{"formula": "monoclinic Al₃As₂Ga₂P₃", "sg": "#8", "case": "(100) plane strained biaxially by -4.5%", "xc": "PBE+D3", "remark": "doubtful", "harmonic average of the effective mass of holes over crystal directions [mₑ]": 0.251}
{"formula": "Ga3Al2P3As2", "sg": "R3m", "case": "+3% shear strain between [0001] and [1-100]", "xc": "DFT (PBEsol)", "harmonic average of the effective mass of holes over crystal directions [mₑ]": 0.226, "E_strain [meV per atom]": 2.375, "shear stress [GPa]": 1.185}
{"formula": "monoclinic In₄SSeTe₂", "sg": "#6", "xc": "DFT (PBE)", "harmonic average of the effective mass of holes over crystal directions [mₑ]": 0.853}
{"formula": "rhombohedral GeSi₇", "sg": "#160", "case": "(0001) plane strained biaxially by +1.6%", "xc": "DFT (PBE)", "harmonic average of the effective mass of holes over crystal directions [mₑ]": 0.213}
{"formula": "cubic Cs₂F₆Pd", "sg": "#225", "case": "uniaxial [111] strain of -2%", "xc": "SCAN", "remark": "doubtful", "harmonic average of the effective mass of holes over crystal directions [mₑ]": 4.769}
{"formula": "MgF2", "sg": "Pa-3", "xc": "r2SCAN meta-GGA", "remark": "doubtful", "harmonic average of the effective mass of holes over crystal directions [mₑ]": 3.095}
{"formula": "monoclinic Li₂N₄SbTa", "sg": "#12", "xc": "DFT (PBE)", "remark": "doubtful", "harmonic average of the effective mass of holes over crystal directions [mₑ]": 0.960}
{"formula": "tetragonal F₂HK", "sg": "#140", "case": "uniaxial [100] strain of -0.75%", "xc": "DFT (PBE)", "remark": "doubtful", "harmonic average of the effective mass of holes over crystal directions [mₑ]": 4.648}
{"formula": "tetragonal GeS₄Sn", "sg": "#82", "xc": "DFT (PBE)", "remark": "doubtful", "harmonic average of the effective mass of holes over crystal directions [mₑ]": 0.603}
{"formula": "h-BN", "case": "(0001) plane strained biaxially by +1%, remaining dimensions unchanged", "xc": "non-SCC DFTB+LJ (tight binding)", "remark": "doubtful", "harmonic average of the effective mass of holes over crystal directions [mₑ]": 0.990}
{"formula": "tetragonal MoO₆S", "sg": "#90", "xc": "DFT (PBEsol)", "harmonic average of the effective mass of holes over crystal directions [mₑ]": 0.489}
{"formula": "CdGa2S4", "sg": "Fd-3m", "experimental value": "CdGa2S4 (I-4): hole mass = 0.59 m_e (single crystal, 10 K, analysis of measured exciton spectra)", "xc": "DFT-LDA", "harmonic average of the effective mass of holes over crystal directions [mₑ]": 0.674, "VRH shear modulus G [GPa]": 28.64, "E_Hill [GPa]": 77.42, "elastic modulus C11 [GPa]": 102.7, "elastic modulus C12 [GPa]": 78.94}
{"formula": "trigonal AlBN₂", "sg": "#156", "case": "(0001) plane strained biaxially by -3%", "xc": "DFT (PBEsol)", "harmonic average of the effective mass of holes over crystal directions [mₑ]": 1.145, "E_strain [meV per atom]": 29.48, "⟨σ_∥⟩ (tension positive) [GPa]": -20.44}
{"formula": "tetragonal O₁₀Ti₂Zr₃", "sg": "#139", "case": "at 4.5 GPa", "xc": "DFT (PBE)", "remark": "doubtful", "harmonic average of the effective mass of holes over crystal directions [mₑ]": 0.650}
{"formula": "tetragonal AlLa₂O₆Sc", "sg": "#87", "case": "uniaxial [100] strain of -1%", "xc": "DFT (PBEsol)", "harmonic average of the effective mass of holes over crystal directions [mₑ]": 0.946, "E_strain [meV per atom]": 0.990, "tension-positive uniaxial stress [GPa]": -2.488}
{"formula": "2H-WSe2", "sg": "P63/mmc", "case": "-3% biaxial strain in the (0001) plane", "experimental value": "WSe2 (1H monolayer, P63/mmc): hole mass = 0.4 m_e (monolayer, doped, scanning SET compressibility)", "xc": "DFT (PBEsol)", "harmonic average of the effective mass of holes over crystal directions [mₑ]": 0.553}